| compound | space group | system | method | remark | result | experiment |
|---|---|---|---|---|---|---|
| Ba2Mn4PbGe3 | No. 38 | - | DFT (PBEsol) | - | DOS near EF (about ±0.2 eV) 0.536 states/eV per atom; spin polarisation near the Fermi level -19.10 %; highest spin moment of any atom 2.194 μ_B | - |
| Zr4PtZn | No. 65 | - | BLYP | - | DOS near EF (about ±0.2 eV) 0.703 states/eV per atom | - |
| MgTiPtPd | No. 216 | - | PET-OMat-S (machine-learned potential) | without LO-TO splitting | highest optical phonon frequency at Γ 288 cm⁻¹ | - |
| Li2ScTlS2Se2 | No. 1 | -1.5% uniaxial strain along [010] | DFT (PBEsol) | - | E(ε) − E(0) 0.272 meV/atom; uniaxial stress (+ tensile, − compressive) -0.231 GPa | - |
| Cu2PtIn | I4/mmm | on the lattice of Rh2PtIn | SG4 | - | DOS near EF (about ±0.2 eV) 0.358 states/eV per atom; Fermi velocity averaged over the Fermi surface 9.727 10⁵ m/s | - |
| Ca2AuBi | No. 225 | -2.25% biaxial strain in the (001) plane | HSE06 hybrid DFT | without LO-TO splitting | highest optical phonon frequency at Γ 186 cm⁻¹ | - |
| Sc3AuO6 | No. 2 | - | r2SCAN meta-GGA | - | orientationally averaged electronic relative permittivity εr,∞ 5.337; zero-frequency electronic refractive index (directional average) 2.310 | - |
| Be2Al2Si2P5N | No. 1 | -3.6% uniaxial strain along [100] | r2SCAN meta-GGA | - | E(ε) − E(0) 12.14 meV/atom; uniaxial stress (+ tensile, − compressive) -6.762 GPa | - |
| FeCo2Mg4 | I4/mmm | on the lattice of FeCo2Al4 | PBEsol+DMFT | - | largest paramagnetic-state d-shell local moment at long times 1.599 μ_B; instantaneous d-shell moment (maximum over sites) 1.960 μ_B | - |
| InS | No. 58 | +1.6% biaxial strain in the (001) plane | TASK | doubtful: the result may owe much to the strain of another method's geometry | calculated min. direct gap 2.567 eV | unstrained InS (orthorhombic, Pnnm): smallest direct gap 2.58 eV (single crystal, 10 K, optical absorption) |
| CaZnGeS4 | No. 82 | - | PET-OMat-S+D3(BJ) (machine-learned potential) | without LO-TO splitting | highest optical phonon frequency at Γ 397 cm⁻¹ | - |
| CaNbSbO6 | Cm | - | HSE06+BSE | - | exciton binding energy (lowest direct state) 1.137 eV; energy of the lowest optically active exciton 3.469 eV; refractive index at λ = 589 nm from the Bethe–Salpeter equation 2.024 | - |
| MgZnSi2Sb3P | No. 1 | -1.6% uniaxial strain along [001] | PET-MAD-S 1.6+D3(BJ) (machine-learned potential) | without LO-TO splitting | highest optical phonon frequency at Γ 445 cm⁻¹ | - |
| BCl3 | No. 176 | - | PET-OMat-S+D3(BJ) (machine-learned potential) | - | lowest optical phonon frequency at Γ (imaginary shown as negative) 39.14 cm⁻¹ | - |
| SrS3 | No. 41 | - | r²SCAN+D3(BJ) | doubtful | orientationally averaged electronic relative permittivity εr,∞ 4.955; zero-frequency electronic refractive index (directional average) 2.226 | - |
| MgZr3N | No. 47 | -3.6% biaxial strain in the (100) plane, other dimensions held | optB88-vdW | - | DOS near EF (about ±0.2 eV) 0.547 states/eV per atom | - |
| TlHSe | No. 107 | - | r²SCAN+rVV10 | - | density ρ 6.089 g/cc; ⟨dNN⟩ 1.904 Å; a 4.583 Å; cell length c 7.385 Å; avg. NN distance at the Tl site (10 neighbors) 3.254 Å | - |
| ScAgF4 | No. 123 | - | DFT (PBEsol) | - | VRH shear modulus G 33.93 GPa; polycrystalline Young's modulus (Hill) 91.46 GPa; elastic tensor component C11 161.2 GPa; elastic tensor component C12 97.05 GPa; elastic tensor component C13 55.29 GPa | - |
| Mo6CoCu | No. 200 | - | HSE06 hybrid DFT | doubtful | highest spin moment of any atom 2.249 μ_B | - |
| NiAgIn4 | P4/mmm | at 3 GPa | BLYP | - | DOS near EF (about ±0.2 eV) 0.432 states/eV per atom | - |
| Na6B2AsP3 | R3 | - | r2SCAN meta-GGA | - | lowest optical phonon frequency at Γ (imaginary shown as negative) 80.94 cm⁻¹; orientationally averaged electronic relative permittivity εr,∞ 4.913; zero-frequency electronic refractive index (directional average) 2.217; optical birefringence (extraordinary minus ordinary) 0.659 | - |
| Ti3Mo2Si2C7 | No. 160 | - | SevenNet-l3i5 (machine-learned potential) | - | heat of formation 0.0 eV per atom | - |
| BiAlTe3 | P21/m | - | SCAN0 | - | calculated VBM–CBM gap 1.2 eV | - |
| Hg4SSeTe2 | I-42m | - | r2SCAN meta-GGA | without LO-TO splitting | highest optical phonon frequency at Γ 228 cm⁻¹ | - |
| BaBiBS4 | No. 12 | - | HSE06 hybrid DFT | - | calculated VBM–CBM gap 2.8 eV | band gap 2.34 eV (experimental value quoted from Geng et al.) |
| Li2BaSe2 | No. 139 | on the lattice of Li2BaTe2 | rSCAN | - | calculated VBM–CBM gap 2.3 eV | - |
| Zn2SSe | P3m1 | at 1 GPa | PET-MAD-S 1.6+D3(BJ) (machine-learned potential) | - | Tr(κL)/3 at 300 K 19.68 W/m·K; basal-plane (⊥ c) lattice thermal conductivity at T = 300 K 20.96 W/m·K; lattice thermal conductivity in the c direction at 300 K 17.14 W/m·K; isotropic average of the lattice thermal conductivity tensor at 300 K in the absence of isotopic disorder 20.67 W/m·K | - |
| Sc4PSe3 | Pm-3m | - | DFT (PBEsol) | without LO-TO splitting | highest optical phonon frequency at Γ 294 cm⁻¹ | - |
| InGeSbS | No. 156 | - | rev-vdW-DF2 | - | VRH shear modulus G 17.55 GPa; polycrystalline Young's modulus (Hill) 43.77 GPa; elastic tensor component C11 79.53 GPa; elastic tensor component C12 20.32 GPa; elastic tensor component C13 18.41 GPa | - |
| Pb3CdSe4 | No. 12 | - | DFT-LDA | - | transverse elastic wave velocity in the polycrystal 1.805 km/s; Debye temperature derived from elastic moduli 203.4 K | - |
| Zr4AlC2Sb | No. 187 | - | DFT (PBEsol) | - | density ρ 6.481 g/cc; ⟨dNN⟩ 2.475 Å; a 3.339 Å; cell length c 14.27 Å; avg. NN distance at the Al site (12 neighbors) 3.185 Å | - |
| Sc2AsN | P4/mmm | - | r2SCAN meta-GGA | - | density ρ 4.561 g/cc; ⟨dNN⟩ 2.527 Å; average nearest-neighbor distance around N (CN = 6) 2.534 Å; average nearest-neighbor distance around As (CN = 6) 2.534 Å | - |